{"compound": "rock-salt BrK", "space_group": "No. 225", "measured": "volume 35.94 Å³/atom (diffraction)", "method": "LAK", "V/N [A^3/atom]": 35.2}
{"compound": "rock-salt CaS", "space_group": "Fm-3m", "system": "+1.6% biaxial strain in the (001) plane", "measured": "unstrained CaS (Fm-3m): volume 23.03 Å³/atom (diffraction)", "method": "DFT-PBEsol", "V/N [A^3/atom]": 22.9}
{"compound": "cubic ordered K1.25Na0.75S", "space_group": "No. 215", "method": "DFT (LDA)", "V/N [A^3/atom]": 27.6}
{"compound": "zircon-type YAsO4", "space_group": "I41/amd", "measured": "volume 12.40 Å³/atom (diffraction)", "method": "PW91", "V/N [A^3/atom]": 13.6}